DFT results

Within RPBE, Sc2Co [I4/mcm] is found to have a magnetization M of 0.00 μB/atom.
CrF2 [P21/c] was studied in r2SCAN, where its V/N equals 13.0 Å³/atom. When it is measured, the volume is 12.96 Å³/atom (diffraction).
Cd2Re2O7 [Fd-3m] was studied in MS2 (remark: in its own antiferromagnetic order), where its magnetization M equals 0.00 μB/atom.
BaSm$_2$Ti$_4$O$_{12}$ [Pm, no. 6] was studied in revPBE, where its formation energy equals -3.04 eV atom⁻¹.
rock-salt RbI [Fm-3m] (on the r2SCAN+rVV10 structure) was studied in RPA, where its formation energy equals -1.76 eV atom⁻¹. Experimentally, it has a formation enthalpy of -334 kJ/mol (cubic, 298 K).
Sr$_2$SnS$_3$F$_2$ [Pnma, no. 62] (at the r²SCAN equilibrium geometry) was studied in G0W0 from r²SCAN, where its calculated minimum direct energy gap equals 3.94 eV.
MnP-type nickel monosilicide was studied in OFR2, where its V/N equals 11.9 Å³/atom. Experimentally, it has a volume of 12.15 Å³/atom (diffraction).
Within PBE+D3, B2 ScRu [Pm$\bar{3}$m, no. 221] is found to have a formation energy of -0.55 eV atom⁻¹. Experimentally, ScRu (Pm-3m) has a formation enthalpy of -89 kJ/mol (powder, direct synthesis calorimetry).
Within HSE06+D3, LiGdF4 [I41/a] is found to have a modulus of elasticity in shear (isotropic) of 33.1 GPa, a polycrystalline Young's modulus E of 88.2 GPa, an isotropic Poisson's ratio of 0.331, an elastic constant C$_{11}$ of 122 GPa, an elastic constant C$_{12}$ of 59.2 GPa and an elastic constant C$_{13}$ of 66.1 GPa.
Within r²SCAN with independent particles and HSE06's gap, where absorption reaches 1 per μm, cubic barium fluoride (at the r²SCAN equilibrium geometry) (remark: by direct transitions alone, 0.12 eV above the indirect gap) is found to have a calculated E$_g$^opt of 8.88 eV. In experiments on BaF2 (Fm-3m), the band gap is 10.6 eV (probably a direct gap, at 298 K, by two-photon absorption).
C15 ErPt$_2$ was studied in PBEsol, where its V/N equals 18.0 Å³/atom. In the lab, it shows a volume of 18.11 Å³/atom (diffraction).
Within MS2, C15 ZrCr$_2$ [Fd$\bar{3}$m, no. 227] is found to have an elastic constant C$_{33}$ of 241 GPa, an elastic constant C$_{44}$ of 54.0 GPa and an elastic constant C$_{66}$ of 54.0 GPa.
chalcopyrite copper iron sulfide was studied in OFR2 (remark: without LO-TO splitting), where its highest-frequency Γ mode without LO–TO splitting equals 370 cm^-1.
Li$_2$ZnGe [F$\bar{4}$3m, no. 216] was studied in rVV10, where its a equals 6.210 Å. Experiment gives it a = 6.114 Å (cubic, single crystal, 173 K, single-crystal X-ray diffraction).
reedmergnerite (NaSi$_3$BO$_8$) was studied in MS2, where its modulus of elasticity in shear (isotropic) equals 50.1 GPa, its polycrystalline Young's modulus E equals 123 GPa, its isotropic Poisson's ratio equals 0.227, its elastic constant C$_{11}$ equals 226 GPa, its elastic constant C$_{12}$ equals 12.2 GPa and its elastic constant C$_{13}$ equals 51.0 GPa.
Within HSE06, delta-NaAsSe$_2$ (geometry optimized at the r²SCAN+rVV10 level) is found to have a calculated bandgap energy of 1.65 eV. In the lab, NaAsSe2 (gamma, monoclinic Pc) shows a band gap of 1.87 eV (powder, 300 K, diffuse reflectance).
Within r2SCAN, CuAl2-type Zr$_2$Ni is found to have a longitudinal sound speed c$_l$ of 4.48 km/s, a transverse elastic wave velocity of 1.55 km/s and a Debye temperature of 189 K. In the lab, it shows a longitudinal speed of sound of 4.3 km/s (tetragonal CuAl2-type, 300 K, ultrasonic sound velocity), a transverse speed of sound of 1.801 km/s (tetragonal CuAl2-type, 300 K, ultrasonic sound velocity) and a Debye temperature of 240 K (polycrystal, calorimetric, relaxation calorimetry).
Within r²SCANh, K2EuGeSe5 [P21/c] (on the r2SCAN+rVV10 structure) is found to have a calculated bandgap energy of 1.07 eV. Experiment gives K2EuGeSe5 (P21/c) a band gap of 1.84 eV (monoclinic).
Within optB86b-vdW, lanthanum dititanate [P2$_1$, no. 4] is found to have a V/N of 12.7 Å³/atom. In experiments on it, the volume is 12.65 Å³/atom (diffraction).
Within rev-vdW-DF2, Ta$_2$AlC MAX phase [P6$_3$/mmc, no. 194] is found to have an a of 3.084 Å and a lattice parameter c of 13.894 Å. As measured, it has a = 3.07, c = 13.8 Å (MAX phase).
molybdenum pentafluoride [C2/m, no. 12] was studied in PBE0 (remark: it relaxed far from the starting structure), where its formation energy equals -2.59 eV atom⁻¹. Measurements on it find a formation enthalpy of -1387 kJ/mol (alkaline hydrolysis calorimetry).
Ba$_3$InS$_4$Cl [I4/mcm, no. 140] was studied in HSE06, where its calculated minimum direct energy gap equals 3.99 eV.
Within r2SCAN, Re$_2$P [Pnma, no. 62] is found to have a modulus of elasticity in shear (isotropic) of 196 GPa, a polycrystalline Young's modulus E of 488 GPa, an isotropic Poisson's ratio of 0.243, an elastic constant C$_{11}$ of 673 GPa, an elastic constant C$_{12}$ of 214 GPa and an elastic constant C$_{13}$ of 203 GPa.
P2Se5 [P21/c] was studied in vdW-DF3-opt2, where its formation energy equals 0.02 eV atom⁻¹.